First-principles data

Task: estimate the HSE result for orthorhombic HfSnS3 (Pnma, No. 62).
Answer: computed min. direct gap 1.67 eV

Task: estimate the HSE result for monoclinic LuO(OH) (P21/m, No. 11).
Answer: computed bandgap energy 5.59 eV

Task: estimate the r²SCAN, with faces that a learned potential relaxed and DFT didn't result for CrB-type LaGa.
Answer: E_f (5 nm NP, from slabs relaxed by MLIP, not DFT) -0.467 eV per atom

Q: What does r²SCAN, with faces that a learned potential relaxed and DFT didn't give for orthorhombic LiMg2F5 (Pmn21, No. 31)?
A: The E_f (5 nm NP, from slabs relaxed by MLIP, not DFT) is -3.587 eV per atom.

Task: estimate the the learned potential PET-MAD, at its own relaxed structure and not DFT's result for rhombohedral IrPt2B2 (R-3m, No. 166).
Answer: volume V after geometry optimisation with a machine-learned force field 12.11 Å³ per atom, ML-potential energy of formation for structures optimised with the same potential -0.203 eV per atom and energy relative to competing phases from a machine-learning potential at its own optimized geometries 80 meV/atom

Q: What does GGA-PBEsol give for a layer of InP on +0%-strained GaIn3As4, starting with the cation plane?
A: The unsigned barrier strain is 1.74 %.

Task: estimate the GGA-PBE result for hexagonal LaIrSn(11-20) surface (P-62m, No. 189).
Answer: specific surface energy 1.04 J m⁻²

Task: estimate the r²SCAN result for rhombohedral ordered Mg0.5Hg0.5O (R-3m, No. 166).
Answer: V/N 13.3 Å³ per atom

Task: estimate the r²SCAN result for tetragonal Sr3Ge2O7 (I4/mmm, No. 139).
Answer: shear modulus 96 GPa and E 237 GPa

Task: estimate the r²SCAN result for hexagonal HfAuGa (P-6m2, No. 187).
Answer: net magnetization 0.00 μB/atom

Task: estimate the r²SCAN result for SrPdAs (P63/mmc).
Answer: net magnetization 0.00 μB/atom

Q: What does our DFT code (PBEsol) give for HfO2: monoclinic HfO2 with 1 Mg and 1 O added, in charge state +2, structure 3c5993?
A: The energy change from the start is 1.39 eV.

Task: estimate the r²SCAN result for Hf2Te (P4/nmm).
Answer: V/N 25.4 Å³ per atom

Q: What does r²SCAN give for hydrogen at an interstitial site in tetragonal ZrGa2Al (P4/mmm, No. 123)?
A: The binding energy of a single interstitial H atom is -0.72 eV, the change in cell volume induced by one extra hydrogen atom is 8.3 Å^3 and the change in the cell's net magnetic moment due to a single hydrogen interstitial is 0.00 μ_B.

Task: estimate the r²SCAN+U result for Sr2MnTeO6 (P21/c).
Answer: V/N 13.0 Å³ per atom

Task: estimate the GGA-PBE result for cubic LuRu(110) surface (Pm-3m, No. 221).
Answer: work function φ 3.91 eV

Q: What does r²SCAN give for tetragonal MgAs2O6 (P42/mnm, No. 136)?
A: The D_calc is 5.31 g/cc, the E_compound − E_competing phases is 114 meV/atom and the cohesive energy (E_coh) is 4.38 eV per atom.

Q: What does VASP (PBEsol with hybrid band edges) give for GaSb doped to 10^18.3 cm⁻³ with beryllium, grown at 400 °C in 10^−1 bar of hydrogen with the anion chemical potential a fraction 0.6 of the way from the anion-poor to the anion-rich limit, and subsequently annealed at 400 °C?
A: The log10 of the free hole concentration p in cm⁻³ is 18.30, the acceptor ionisation energy is 0.0101 eV, the decimal logarithm of the compensation charge density in cm⁻³ is 12.65 and the dopant chemical potential relative to saturation is -0.297 eV.

Task: estimate the r²SCAN hyperfine tensors in a cluster-correlation expansion (single nuclei) result for NV⁻ in diamond at (+0.6, +0.6, 0)% strain, 2.45% ¹³C.
Answer: Ramsey dephasing time 0.468 µs

Q: What does r²SCAN+rVV10 give for PbSnTe2 (P4/mmm)?
A: The net magnetization is 0.00 μB/atom.

Task: estimate the r²SCAN+rVV10 result for cubic Sr2AlNbO6 (Fm-3m, No. 225).
Answer: net magnetization 0.00 μB/atom

Task: estimate the r²SCAN+rVV10 result for trigonal Na2Th4P5 (P-3m1, No. 164).
Answer: V/N 24.6 Å³ per atom

Task: estimate the r²SCAN result for orthorhombic La2PO2 (Cmce, No. 64).
Answer: V/N 22.2 Å³ per atom

Q: What does r²SCAN give for triclinic Y4Ni4H (P1, No. 1) (non-spin-polarized)?
A: The D_calc is 6.01 g/cc, the cohesive energy (E_coh) is 4.55 eV per atom and the DOS at the Fermi level is 0.573 per eV per atom.

In experiments on Ag2MoO4 (Fd-3m), the formation enthalpy is -200.5 kcal/mol (298 K).
Task: estimate the r²SCAN result for cubic Ag2MoO4.
Answer: ΔHf -1.31 eV per atom

Q: What does GGA-PBE give for cubic LaRe2 (Fd-3m, No. 227)?
A: The ΔHf is 0.17 eV per atom.

Task: estimate the r²SCAN+rVV10 result for Hf(HPO3)2 (P-3m1).
Answer: ΔHf -2.36 eV per atom

Experiment gives NbOCl3 (P-421m) a volume of 23.43 Å³/atom (diffraction).
Task: estimate the r²SCAN+rVV10 result for monoclinic NbOCl3 (Cc, No. 9).
Answer: V/N 23.1 Å³ per atom

Q: What does r²SCAN give for the oxygen self-interstitial in orthorhombic CsRbZnO2 (Ima2, No. 46)?
A: The binding energy of a single interstitial O atom is 0.36 eV, the change in cell volume induced by one extra oxygen atom is 25.4 Å^3 and the change in the cell's net magnetic moment due to a single oxygen interstitial is 0.00 μ_B.

Task: estimate the VASP (r²SCAN) result for GaAs containing 1×10¹⁶ silicon atoms/cm³ at a strain of −0.4%.
Answer: binding energy Eb 24.7 meV, r_rms 3.90 nm and carrier freeze-out point 79.1 K

Task: estimate the r²SCAN result for hexagonal Ir3Zn (P-6m2, No. 187).
Answer: D_calc 18.99 g/cc, cohesive energy (E_coh) 5.75 eV per atom and DOS at the Fermi level 0.923 per eV per atom

Task: estimate the r²SCAN result for monoclinic Li2InGaS4 (P21, No. 4).
Answer: computed bandgap energy 3.11 eV